Task: estimate the evGW0@r2SCAN result for MnGe2F6 [P-1].
Answer: calculated band gap 6.6 eV

Measurements on unstrained CrB2 (P6/mmm) find a band gap of 0 eV (a metal, no gap).
Q: What does HSE give for AlB2-type chromium diboride [P6/mmm, no. 191] (+2% biaxial strain in the (0001) plane, other dimensions held)?
A: The calculated band gap is 0.0 eV.

In experiments on BeO (wurtzite, P63mc), the band gap is 10.63 eV (77 K, direct).
Q: What does r²SCAN give for beryllia (BeO) [P4₂/mnm, no. 136]?
A: The calculated band gap is 8.1 eV.

Q: What does HSEsol give for CrAsSe₄ [C2/m, no. 12] (spins up-up-down)?
A: The calculated band gap is 0.0 eV.

Task: estimate the GGA-PBEsol result for Hf₂Y₄As₅P [Cm, no. 8] (+2.4% uniaxial strain along [010]).
Answer: calculated band gap 0.0 eV

When unstrained CdTiO3 (Pnma) is measured, the band gap is 2.8 eV (powder, diffuse reflectance).
Q: What does evGW0@r2SCAN give for perovskite cadmium titanium oxide [Pnma, no. 62] (+1.6% uniaxial strain along [001], other dimensions held)?
A: The calculated band gap is 3.8 eV.

Q: What does GGA-PBEsol give for GaMgSbS [R3m, no. 160]?
A: The calculated band gap is 0.8 eV.

Q: What does rev-vdW-DF2 give for Zr₂HfS₅Te [P1, no. 1]?
A: The calculated band gap is 0.5 eV.

Task: estimate the HSE06+D3(BJ) result for C₂₂H₁₂N₂O₂S [P-1, no. 2] (at 1 GPa) (remark: doubtful: the cell isn't fully relaxed).
Answer: calculated band gap 1.5 eV

Task: estimate the LDA result for TlK₂CsCl₄ [P2/m, no. 10] (+0.5% biaxial strain in the (010) plane).
Answer: calculated band gap 3.7 eV

Q: What does HISS give for Al₂Co₅V [R-3m, no. 166]?
A: The calculated band gap is 0.0 eV.

Task: estimate the OFR2 result for ZnHgPbTe₃ [I4mm, no. 107] (at 3 GPa).
Answer: calculated band gap 0.0 eV

Task: estimate the GGA-PBEsol result for W₂Ge [P-31m, no. 162].
Answer: calculated band gap 0.0 eV

Q: What does LDA give for Hf₂GaRbO₆ [P4/mmm, no. 123]?
A: The calculated band gap is 1.6 eV.

Experiment gives C18H10Cl2O2S2 (P-1) at ambient pressure an optical gap of 2.08 eV (295 K, optical spectroscopy).
Task: estimate the r2SCANh result for C₁₈H₁₀Cl₂O₂S₂ [P-1, no. 2] (at 0.5 GPa).
Answer: calculated band gap 2.0 eV

Q: What does LDA give for BiLiO₂ [P2₁/m, no. 11]?
A: The calculated band gap is 2.3 eV.